tetradymite-type Bi2TeSe2: calculated and measured properties

Density: calculated: GGA-PBE 6.9 g/cm³ | experiment: 7.94 g/cm³ (skippenite, calculated from X-ray cell)
Formation energy: calculated: GGA-PBE -0.313 eV/atom | experiment: -128 kJ/mol, or -0.265 eV/atom (formation enthalpy)
Volume: calculated: GGA-PBE 33.87 Å³/atom | experiment: 29.43 Å³/atom (diffraction)